DFT results

[r2SCAN+rVV10] Ru(0001) with one in four surface atoms substituted by Zr (remark: the added element's arrangement is assumed): work function = 4.41 eV
[r2SCAN+rVV10 on rescaled PBEsol geometries] W(310) surface in Im-3m, off-cut from (110), not reconstructed (remark: not checked against measurements): work function = 4.19 eV; vs lab value: work function = 4.5 eV ((310) face, cold field emitter)
[optB88-vdW//rev-vdW-DF2] CoSi2 in Fm-3m, (111) surface, outer planes as cut: Co/Si/Si/Co at depths of 0.0/0.8/2.3/3.1 Å (remark: not checked against measurements): work function = 4.50 eV; vs lab value: CoSi2 (Fm-3m): work function = 4.77 eV (photoemission in ultrahigh vacuum)
[r2SCAN+rVV10//rev-vdW-DF2] Al3V(213) surface in I4/mmm, outer planes as cut: Al/Al/V/Al at depths of 0.0/0.4/0.7/1.1 Å, axes: 3.8 × 3.8 × 8.3 Å (remark: not checked against measurements): work function = 4.18 eV
[r2SCAN+rVV10 on rescaled PBEsol geometries] Cu in Fm-3m, (7 -1 1) facet, off-cut from (100), not reconstructed (remark: not checked against measurements): work function = 4.54 eV
[RPBE//rev-vdW-DF2] Mo5Si3(110) surface in I4/mcm, outer planes as cut: Mo2Si2/Mo2/Si/Mo2 at depths of 0.0/1.4/2.3/2.4 Å, axes: 9.7 × 9.7 × 4.9 Å (remark: not checked against measurements): work function = 4.46 eV
[RPBE on r2SCAN+rVV10 geometries] bare Co(0001) slab: work function = 4.78 eV
[DFT-r2SCAN] AlNi(100) surface in Pm-3m, complementary Ni and Al terminations from cleaving a 1.43 Å interplanar gap, 17.2 Å slab, geometry optimized with 1×1 periodicity (remark: r2SCAN probably overstates the clean faces' magnetism): work function (on the side cut with Ni outermost) = 4.66 eV, work function (on the side cut with Al outermost) = 3.91 eV
[r2SCAN+rVV10//rev-vdW-DF2] MoSi2 in I4/mmm, (101) surface, outer planes as cut: Si/Mo/Si/Si at depths of 0.0/1.0/2.0/3.0 Å, axes: 3.2 × 3.2 × 7.9 Å (remark: not checked against measurements): work function = 5.13 eV; vs lab value: MoSi2 (I4/mmm): work function = 4.73 eV
[DFT-PBEsol] Ta(110) under 1.5% of biaxial compression: work function = 4.91 eV
[RPBE//rev-vdW-DF2] Ti5Si3 in P63/mcm, (10-10) surface, outer planes as cut: Si2/Si2/Ti2/Ti2 at depths of 0.0/1.4/1.8/2.3 Å (remark: not checked against measurements): work function = 4.98 eV; vs lab value: Ti5Si3 (P63/mcm): work function = 3.71 eV
[LDA on rescaled PBEsol geometries] Mo in Im-3m, (4 3 -1) surface, unreconstructed, vicinal to (110) (remark: not checked against measurements): work function = 4.61 eV
[RPBE//rev-vdW-DF2] CoSi(310) surface in P2_13, outer planes as cut: Si/Co/Co/Si at depths of 0.0/0.1/0.2/0.3 Å (remark: not checked against measurements): work function = 4.62 eV; vs lab value: CoSi (P213): work function = 4.87 eV (polycrystal)
[rev-vdW-DF2] NiSi(100) surface in Pnma, outer planes as cut: Si/Si/Ni/Ni at depths of 0.0/0.7/1.6/1.7 Å, axes: 5.2 × 3.4 × 5.6 Å (remark: not checked against measurements): work function = 5.15 eV; vs lab value: NiSi (Pnma): work function = 4.82 eV
[rev-vdW-DF2] TaSi2(10-10) surface in P6_422, outer planes as cut: Si2/Si/Ta2/Si at depths of 0.0/0.7/1.4/2.2 Å (remark: not checked against measurements): work function = 4.62 eV; vs lab value: TaSi2 (P6222): work function = 4.71 eV (298 K)
[rev-vdW-DF2] CuAl in C2/m, (310) surface, outer planes as cut: Cu/Al/Cu/Al at depths of 0.0/0.2/0.6/0.9 Å, axes: 12.1 × 4.1 × 6.9 Å (remark: not checked against measurements): work function = 4.76 eV